Crystal & Symmetry & System & lab value & Functional & Remark & Volume [Å³ per atom] \\
\hline
ordered Si₀.₅Sn₀.₅ & No. 119 & - & - & optB88-vdW & - & 23.1 \\
λ-LaBO₃ & - & pressure: 1.5 GPa & LaBO3 (Pnma) at ambient pressure: volume 12.52 Å³/atom (diffraction) & DFT-PBEsol & - & 12.0 \\
MgF₂ & No. 74 & initial space group C2/m & MgF2 (P42/mnm): volume 10.88 Å³/atom (diffraction) & DFT-PBE & - & 18.8 \\
TiZr₂HfSi₄ & No. 6 & -2% uniaxial deformation along [001] & - & PET-OMat-S (machine-learned potential) & - & 16.8 \\
Al₄Ir₂Ru₂Mo & No. 156 & +1.5% uniaxial deformation along [0001] & - & SCAN & - & 16.5 \\
AlGa₂In₂As₅ & No. 160 & (0001) biaxial strain, ε = +3% & - & DFT-PBEsol & - & 26.0 \\
WTaIrPt & Pmm2 & - & - & DFT-PBEsol & - & 15.3 \\
ordered Sn₀.₅Si₀.₅O₂ & No. 109 & -0.5% uniaxial deformation along [001] & - & MACE-MPA-0 (machine-learned potential) & - & 10.3 \\
ZrSi₄C₅ & No. 82 & - & - & PET-MAD-S 1.6 (machine-learned potential) & - & 11.4 \\
MoHfTi₂C₄ & No. 10 & +1.2% uniaxial deformation along [001] & - & DFT-PBE & - & 10.8 \\
VWSe₄ & No. 65 & - & - & DFT-PBE & - & 21.3 \\
PbSi₃CGe₃ & No. 160 & - & - & DFT-PBE & - & 20.6 \\
CrMoN2 & P-3m1 & - & - & DFT-PBE & doubtful & 9.1 \\
Al₂YN₃ & No. 15 & - & - & PET-OMat-S (machine-learned potential) & - & 10.9 \\
Ta₂VC₃ & No. 164 & - & - & rev-vdW-DF2 & - & 10.4 \\
BaCaZr2O6 & Pmm2 & - & - & rigid-ion Morse (force field) & - & 14.4 \\
ordered Sc₀.₇₅Al₀.₂₅N & No. 65 & -1% uniaxial deformation along [001] & - & DFT-PBEsol & - & 10.4 \\
B11 CuTi & - & pressure: 5 GPa & CuTi (P4/nmm) at ambient pressure: volume 14.22 Å³/atom (diffraction) & EAM (force field) & - & 14.2 \\
SnSi₂ & No. 139 & - & - & GFN1-xTB (tight binding) & - & 16.7 \\
1T-SnSe₂ & No. 164 & +1% uniaxial deformation along [11̄00] & unstrained SnSe2 (P-3m1): volume 25.64 Å³/atom (diffraction) & MACE-MPA-0+D3(BJ) (machine-learned potential) & - & 25.9 \\
WP & No. 225 & - & WP (Pnma): volume 14.39 Å³/atom (diffraction) & PW91 & - & 15.4 \\
Cu₃Co & No. 47 & - & - & DFT-PBE & - & 11.7 \\
Hg₃Pb₂S₅ & No. 119 & - & - & PET-MAD-S 1.6 (machine-learned potential) & - & 29.5 \\
LuTaO4 & P2/c & +3% biaxial strain in the (001) plane & unstrained LuTaO4 (P2/c): volume 11.92 Å³/atom (diffraction) & PET-OMAD-S (machine-learned potential) & - & 12.9 \\
Zr3Ti3C2N4 & Cm & - & - & DFT-r2SCAN & - & 11.1 \\
O3-VNaS₂ & No. 166 & - & VNaS2 (R3m): volume 16.98 Å³/atom (diffraction) & DFT-PBEsol & not the ground state & 17.5 \\
Ti₃SiSe₈ & No. 12 & - & - & PET-MAD-S 1.6 (machine-learned potential) & - & 21.7 \\
InP & - & +0.75% uniaxial deformation along [110] & unstrained InP (F-43m): volume 25.41 Å³/atom (diffraction) & Vashishta (force field) & - & 25.3 \\
Ti₂ZrHf₂N₅ & No. 166 & -0.75% uniaxial deformation along [0001] & - & DFT-PBE & - & 10.9 \\
ordered W₀.₇₅Mo₀.₂₅Se₂ & No. 187 & - & - & rev-vdW-DF2 & - & 20.6 \\
MoTiNa₂O₆ & No. 123 & - & - & WC & - & 11.5 \\
ordered W₀.₅Mo₀.₅Te₂ & No. 11 & (001) biaxial strain, ε = -1.2% & - & rVV10 & - & 26.7 \\